GaB$_{3}$N$_{2}$P$_{2}$ (space group Imm2), +1.6% (010) biaxial strain, out-of-plane dimension fixed by DFT-LDA → theoretical smallest direct gap 1.634 eV
YInF6 (space group P4/mmm), +0.75% biaxial strain in the (110) plane by r2SCAN meta-GGA → total energy per atom referenced to zero strain 0.898 meV atom⁻¹, half-trace of the in-plane stress tensor (compression negative) 0.982 GPa
CaCO$_{3}$ (space group Pnma) by r2SCAN+D3(BJ) → electron band mass 1.31 m0
Zr$_{2}$CN (space group R-3m) by DFT (PBEsol) → near-Fermi-level density of states (DOS, window half-width ≈ 0.2 eV) 0.249 states/eV per atom, mean Fermi velocity ⟨v$_{F}$⟩ 8.228 10⁵ m/s
CdZnGa$_{4}$O$_{8}$ (space group C2/m) by DFT (PBE) → shortest bond length from Zn to its first coordination sphere 2.106 angstrom, maximum first-shell Zn–neighbour separation r$_{max}$ 2.191 angstrom
ZrNbMo$_{2}$N$_{4}$ (space group P2/m) by DFT (PBEsol) → volume 10.5 A^3/atom
InGa$_{2}$AlSb$_{4}$ (space group Cm) by DFT-LDA (remark: doubtful: the gap is so narrow that the bands may be crossed or inverted) → theoretical bandgap energy 0.07 eV
Al$_{2}$B$_{3}$As$_{5}$ (space group R3m) by MACE-MPA-0 (machine-learned potential) → bulk modulus 75 GPa
LaSbSc$_{2}$O$_{6}$ (space group R32) by r2SCAN meta-GGA → theoretical bandgap energy 1.34 eV
tetragonal BaTiO3 (space group P4mm), -0.5% biaxial strain in the (001) plane by DFT (PBEsol) (remark: without LO-TO splitting) → top zone-centre optical mode 532 1/cm; vs experiment: unstrained BaTiO3 (P4mm): highest zone-centre phonon 519 cm⁻¹ (polycrystal, Raman)
CdTi2SnO6 (space group R3), +5.4% shear strain between [0001] and [11-20] by HSE06 hybrid DFT → theoretical smallest direct gap 2.811 eV
TiW (space group Pm-3m) by MACE-MPA-0 (machine-learned potential) → E$_{form}$ 0.09 eV per atom
CaCdO$_{2}$ (space group P4/mmm) by DFT-LDA → theoretical smallest direct gap 1.396 eV; vs experiment: Cd0.5Ca0.5O (alloy, Fm-3m): optical gap 2.83 eV
Ga$_{6}$P$_{4}$AsSb (space group Cm) by revPBE (remark: doubtful: the gap is so narrow that the bands may be inverted) → electron band mass 0.07 m0
CdHgS2 (space group P3m1), +2% uniaxial strain along [0001], other dimensions held by PET-MAD-S 1.6 (machine-learned potential) (remark: without LO-TO splitting) → top zone-centre optical mode 281 1/cm
Ge$_{3}$Si$_{7}$ (space group Cm), uniaxially strained by -0.8% along [010] by Tersoff (force field) → total energy per atom referenced to zero strain 0.595 meV atom⁻¹, tension-positive uniaxial stress -1.133 GPa
In3As2Sb (space group Cm) by r2SCAN meta-GGA → volume 30.7 A^3/atom
HfP2S6 (space group Fdd2) by PET-MAD-S 1.6 (machine-learned potential) → lowest zone-center optical phonon frequency (negative if imaginary) 35.32 1/cm
Cu$_{2}$ZnSnSe$_{4}$ (space group I-42m), -1.6% (001) biaxial strain by DFT-LDA → volume 21.8 A^3/atom; vs experiment: unstrained Cu2ZnSnSe4 (I-42m): volume 22.93 Å³/atom (diffraction)
SnSi$_{7}$ (space group P-43m), uniaxially strained by +0.5% along [110] by GW (G₀W₀@PBE) → theoretical smallest direct gap 0.620 eV
MgZnO$_{2}$ (space group Cm), -1% (100) biaxial strain by r2SCAN meta-GGA → unit cell dimension a 21.55 angstrom, unit cell dimension b 3.232 angstrom, c 5.557 angstrom, ρ$_{calc}$ 4.320 g/cc, average nearest-neighbor distance ⟨d$_{NN}$⟩ 1.957 angstrom, shortest bond length from Zn to its first coordination sphere 1.960 angstrom
Ga$_{3}$Li (space group Pm-3m), -2.4% (111) biaxial strain by r2SCAN meta-GGA → lowest zone-center optical phonon frequency (negative if imaginary) 96.45 1/cm
SeS2 (space group C2), +1% biaxial strain in the (010) plane by r2SCAN+rVV10 → total energy per atom referenced to zero strain 1.018 meV atom⁻¹, half-trace of the in-plane stress tensor (compression negative) 0.639 GPa
layered LiCoO2 (space group R-3m) by GLLB-SC → hole effective mass m$_{h}$* harmonically averaged over directions 3.528 m0
Ag (space group Fm-3m), uniaxially strained by +1.2% along [110] by SCAN → theoretical bandgap energy 0.00 eV; vs experiment: unstrained Ag (Fm-3m): band gap 0 eV (a metal, no gap)
ottemannite Sn$_{2}$S$_{3}$ (space group Pnma) by rev-vdW-DF2 → hole effective mass m$_{h}$* harmonically averaged over directions 0.719 m0
purple plague (AuAl2) (space group Fm-3m) by optB88-vdW → volume 18.5 A^3/atom; vs experiment: volume 18.00 Å³/atom (diffraction)
WMoO$_{6}$ (space group P4/mmm), P4/mmm ordered phase, 33% dissimilar pairs by PET-MAD-S 1.6 (machine-learned potential) → relative energy E$_{rel}$ (reference: Fm-3m ordering) -5.338 meV atom⁻¹
SnO$_{2}$ (space group P3$_{1}$21), -0.5% (10-10) biaxial strain by DFT (PBE) → theoretical smallest direct gap 1.925 eV; vs experiment: SnO2 (P42/mnm): band gap 3.6 eV (n-type)
GaBPSb (space group Pmm2) by DFT (PBEsol) → near-Fermi-level density of states (DOS, window half-width ≈ 0.2 eV) 0.304 states/eV per atom, mean Fermi velocity ⟨v$_{F}$⟩ 8.045 10⁵ m/s
TaNb2CN2 (space group Immm), +3% biaxial strain in the (001) plane by MACE-MPA-0 (machine-learned potential) → total energy per atom referenced to zero strain 21.52 meV atom⁻¹, half-trace of the in-plane stress tensor (compression negative) 10.32 GPa
Mg2CuGeO4 (space group Cm), +1.5% uniaxial strain along [001], other dimensions held by r2SCAN+rVV10 → near-Fermi-level density of states (DOS, window half-width ≈ 0.2 eV) 0.327 states/eV per atom